Crystal	Space group	System	Theory	Remark	Result	observed
Hf2ZrTaS8	C2/m	-	r2SCAN+D3(BJ)-ATM	-	electronic density of states near the Fermi level (within about 0.4 eV) 0.306 states/eV per atom	-
gamma-trititanium pentoxide	C2/c	-	PBEsol+DMFT	-	largest paramagnetic-state d-shell local moment at long times 0.408 μ_B; maximum short-time (τ = 0) d-shell moment 1.332 μ_B	-
Fr2Se3 (110) surface	Cmc21	13.0 Å film	r2SCAN meta-GGA	-	calculated minimum direct band gap 1.335 eV	-
Mg2IrAl3 (10-10) surface	P63/mmc	4.5 Å film	HSE06 hybrid DFT	-	calculated energy gap 0.0 eV	-
TiCu2 (10-10) surface	P63/mmc	8.3 Å film	HSE06 hybrid DFT	-	electronic density of states near the Fermi level (within about 0.2 eV) 0.382 states/eV per atom; DOS spin polarization near EF -3.06 %; highest spin moment of any atom 1.551 μ_B	-
Ta2Ru3Co3	P-4m2	Pt substituting for Co (next to 4 Co, 4 Ru and 4 Ta), 1 in 12	BLYP	-	electronic density of states near the Fermi level (within about 0.4 eV) 1.076 states/eV per atom	-
SrLaPd2As2	P-3m1	sodium on the strontium site, 1 in 4	DFT (PBEsol)	doubtful	electronic density of states near the Fermi level (within about 0.4 eV) 0.391 states/eV per atom	-
Sc5CO5	C2/m	neutral missing oxygen atom (site 1 of 3), 33-atom cell, from the pure elements	DFT (PBEsol)	-	E_form 6.9 eV	-
ZrAu2 (110) surface	I4/mmm	12.5 Å film	optB86b-vdW	-	work function Φ 4.6 eV	-
beta-indium monoselenide	P63/mmc	aluminum on the indium site, 1 in 16	r2SCAN+rVV10	-	calculated widest band gap in the vicinity of the Fermi level 0.963 eV; calculated ε(lowest unoccupied) − ε(highest occupied) 0.963 eV	undoped InSe (P63/mmc): band gap = 1.27 eV (300 K, optical absorption)
LaIrCoP2	I-4m2	arsenic on the phosphorus site, 25% As	PBEsol+DMFT	-	largest paramagnetic-state d-shell local moment at long times 0.291 μ_B; maximum short-time (τ = 0) d-shell moment 1.410 μ_B	-
AuSb2F12	P-1	neutral missing fluorine atom (site 2 of 6), 30-atom cell, from the pure elements	r2SCAN+D3(BJ)	doubtful: a label or description may not fit the structure that was computed	E_form 2.7 eV	-